Computed values

Compound	Symmetry	Case	Method	Remark	Result	lab value
Si3Ge5	R3m, #160	under biaxial strain of -1.5% in the (0001) plane	GW (G₀W₀@r²SCAN)	-	calculated minimum vertical band gap 1.546 eV	-
Al2B3P4As	R3m	-	r²SCAN0	-	calculated minimum vertical band gap 3.129 eV	-
InSb3S2Te4	Pm, #6	under biaxial strain of +2% in the (001) plane	HSE06+D3	-	calculated minimum vertical band gap 1.034 eV; energy relative to the unstrained structure 4.837 meV/atom; average in-plane normal stress (+ tensile, − compressive) 1.238 GPa	-
C14H18Br2N2Pd	P-1	at 6 GPa	HSE06+D3(BJ)	-	calculated minimum vertical band gap 3.957 eV	-
LiNbO3-type MgTiO3	-	under biaxial strain of -1% in the (0001) plane	PBEsol	-	calculated minimum vertical band gap 3.666 eV	unstrained MgTiO3 (geikielite, R-3): band gap = 3.7 eV
Mg3Ga2P4	C2/c, #15	under an applied pressure of 6 GPa	HSE06	-	calculated minimum vertical band gap 1.518 eV	-
BeHg2Se2Te	P3m1, #156	-	HSE06	-	calculated minimum vertical band gap 0.603 eV; orientationally averaged effective hole mass (harmonic average) 0.144 m_0	-
InAlB2As4	I-42m, #121	-	HSE06	-	calculated minimum vertical band gap 1.090 eV; orientationally averaged effective hole mass (harmonic average) 0.205 m_0	-
CdO	Fm-3m, #225	under biaxial strain of -1.6% in the (001) plane	HSE06	doubtful	calculated minimum vertical band gap 2.210 eV	CdO (Fm-3m): smallest direct gap = 2.26 eV (polycrystal, optical, degenerate n-type, annealed at 900 C, Burstein shifted, photocurrent spectroscopy)
Na2H16SO12	P-1, #2	under biaxial strain of +1.5% in the (001) plane	r²SCAN+rVV10	-	calculated minimum vertical band gap 5.776 eV	-
W2S3Se	R3m, #160	under biaxial strain of -1.2% in the (0001) plane	GFN1-xTB (tight binding)	-	calculated minimum vertical band gap 2.138 eV	-
ZrGeO4	P4/nbm	+2% biaxial strain in the (001) plane, other dimensions held	GW (G₀W₀@r²SCAN)	-	calculated minimum vertical band gap 5.214 eV	-
ZnSnS3	R-3	-	HSE06+D3(BJ)	-	calculated minimum vertical band gap 2.392 eV	-
BaCaHf2O6	P4/mmm	-	GW (G₀W₀@HSE06)	-	calculated minimum vertical band gap 5.983 eV	-
CdAlAsTe	R3m, #160	-	HSE06	-	calculated minimum vertical band gap 0.951 eV	-
CuInTe2	Pmn21, #31	under biaxial strain of -1.5% in the (001) plane	HISS	-	calculated minimum vertical band gap 0.741 eV; energy relative to the unstrained structure 2.722 meV/atom; average in-plane normal stress (+ tensile, − compressive) -0.940 GPa	unstrained CuInTe2 (I-42d): band gap = 0.95 eV
Mg2BeCd3Te6	P3m1, #156	-	r²SCANh	-	calculated minimum vertical band gap 2.134 eV	-
Cs2KRbMg2Cd2Sb4	Fmm2, #42	uniaxial strain ∥ [100]: +2.4%, transverse dimensions constant	M11	-	calculated minimum vertical band gap 4.810 eV	-
α-quartz SiO2	P3221, #154	-	HSE06@PBE	-	calculated minimum vertical band gap 8.091 eV	SiO2 (P42/mnm): optical gap = 8.75 eV (single crystal, 290 K, optical absorption threshold)
Sn2Si3	Imma, #74	-	HSE06	-	calculated minimum vertical band gap 0.319 eV	-
BaHfSb2O8	C2/m, #12	under biaxial strain of +0.75% in the (001) plane	r2SCAN	-	calculated minimum vertical band gap 3.155 eV	-
Pb3Sn2CdTe6	C2/m, #12	under an applied pressure of 1.5 GPa	HSE06	-	calculated minimum vertical band gap 0.851 eV	-
C7H8Se	P21	-	r²SCAN+D3(BJ)	-	calculated minimum vertical band gap 3.352 eV	-
Y4S3O4	Amm2, #38	under an applied pressure of 4.5 GPa	r²SCAN50	-	calculated minimum vertical band gap 5.945 eV	-